Experiment gives GdSi (Pnma) a saturation moment per atom of 3.65 μB (single crystal, in a saturating field, 4.2 K, pulsed-field magnetization up to 40 T). GGA-PBE predicts that gadolinium monosilicide (Pnma, no. 62) (remark: in its own antiferromagnetic order) has a magnetic moment of 0.00 μB/atom. As measured, CoF2 (P42/mnm) has an ordered moment of 2.57 μB (for Co, at a low temperature). PBE0 predicts that cobalt(II) fluoride (P4$_2$/mnm, no. 136) has a spin moment of cobalt of 2.65 Bohr magnetons. Experiment gives Cs2CrO4 (Pnma) a volume of 20.71 Å³/atom (diffraction). PBE+U predicts that cesium chromate (Pnma, no. 62) has an atomic volume of 22.6 Å³ per atom. Measurements on TaSi2 (P6422) find a = 4.782, c = 6.565 Å (CrSi2 type). SCAN gives C40 tantalum disilicide a unit cell dimension a of 4.765 Å and a lattice parameter c of 6.527 Å. Experiment gives FeTe (P4/nmm) an ordered moment of 2.3 μB (for Fe, approximate). r2SCAN0 gives tetragonal iron telluride a spin moment of iron of 3.54 Bohr magnetons. HSE06, corrected for spin-orbit coupling gives KAg2SbS4 (I-42m) a calculated band gap of 1.71 eV. BEEF-vdW predicts that titanium tetrachloride (P2$_1$/c, no. 14) has a calculated band gap of 3.31 eV. r2SCAN+rVV10 gives rhombohedral cesium germanium bromide a heat of formation of -1.24 eV atom⁻¹.